With r2SCAN meta-GGA, we obtain for MoNi2 in P6/mmm an average volume per atom of 12.0 Å^3/atom.
With HSE12s, we obtain for orthorhombic CuAl7 in Pmmm an average volume per atom of 15.7 Å^3/atom.
Calculations on tetragonal Ca4AsSeSCl in I-4m2 (+1% uniaxial strain along [100]) with DFT-LDA yield an average volume per atom of 23.9 Å^3/atom.
With BEEF-vdW, we obtain for monoclinic Sr2Au4ZnAgAl4 in C2/m (at 2 GPa) an average volume per atom of 21.2 Å^3/atom.
With r2SCAN meta-GGA, we obtain for tetragonal Cs2PoBrCl5 in I4mm (+3% biaxial strain in the (100) plane) an average volume per atom of 36.1 Å^3/atom.
Calculations on cubic sodium tetrathiotantalate in P-43m with PET-MAD-S 1.6 (machine-learned potential) yield an average volume per atom of 40.7 Å^3/atom.
Calculations on rhombohedral Pb2Cd2S3Se in R-3m with PET-OMAD-S (machine-learned potential) yield an average volume per atom of 23.1 Å^3/atom.
With MACE-MPA-0 (machine-learned potential), we obtain for orthorhombic disilver trioxide in Fdd2 (-3% biaxial strain in the (100) plane) an average volume per atom of 12.9 Å^3/atom. In the lab, unstrained Ag2O3 (Fdd2) shows a volume of 12.36 Å³/atom (diffraction).